| formula | space group | method | remark | result | measured |
|---|---|---|---|---|---|
| scheelite-type ZrGeO4 | - | r2SCAN0 | - | calculated electronic band gap 7.12 eV | - |
| zinc-blende CuF | - | r2SCAN0 | - | calculated electronic band gap 1.36 eV | - |
| aluminum iodide (AlI3) | No. 14 | r2SCAN | - | cohesive energy E_coh 2.61 eV/atom | cohesive energy 2.46 eV per atom (heats of formation) |
| scheelite-type LiGdF4 | - | r2SCAN+D3 | - | lattice parameter a 5.182 angstrom; c 10.936 angstrom | - |
| BaNd2Ti3O10 | P21/m | r2SCAN | it relaxed far from the starting structure | E_form -3.54 eV/atom | - |
| vacancy-ordered double perovskite Cs2SnI6 | - | r2SCAN | the highest of several | wavenumber of the LO mode at the zone centre 173 cm⁻¹ | - |
| potassium gold tin sulfide (K2Au2SnS4) | No. 2 | revPBE | - | E_form -0.72 eV/atom | - |
| rock-salt MgS | - | r2SCAN+D3 | - | highest vibrational frequency at Γ including longitudinal-transverse optical splitting 415 cm⁻¹; wavenumber of the LO mode at the zone centre 415 cm⁻¹ | zone-centre LO phonon 430 cm⁻¹ (NaCl type) |
| PbCl2-type SnCl2 | - | vdW-DF-cx | - | E_form -1.16 eV/atom | formation enthalpy -325.1 kJ/mol (298 K) |
| 3C-SiC | F-43m | BEEF-vdW | without LO-TO splitting | highest Γ-point phonon frequency 779 cm⁻¹ | highest zone-centre phonon 797.5 cm⁻¹ (3C (zinc blende), 292 K, FTIR reflectance) |
| antifluorite Mg2Sn | Fm-3m | LDA | - | E_form -0.24 eV/atom | formation enthalpy -80.4 kJ/mol, or -0.278 eV/atom (298 K, derived from thermodynamic data) |
| KSb5S8 | No. 7 | PBE+D3 | - | E_form -0.45 eV/atom | - |